Computed values

r²SCAN predicts that orthorhombic MnPb4 (Fmmm, no. 69) ((001)-plane biaxial strain: -1%) (remark: not the ground state) has a longest distance from Pb to its first shell of neighbours of 3.462 Å and a strain normal to the (001) plane of 0.447 %. GGA-PBEsol gives rhombohedral KSnS2 (R-3m, no. 166) a volume of 24.9 Å³ per atom. As measured, it has a volume of 24.89 Å³/atom (diffraction). HSE predicts that Ta5Cr4Ni (P4/mmm) has a calculated band gap of 0.00 eV. HSE gives monoclinic Ca2LaGaCu2Se6 (Pm, no. 6) a calculated smallest direct gap of 0.808 eV.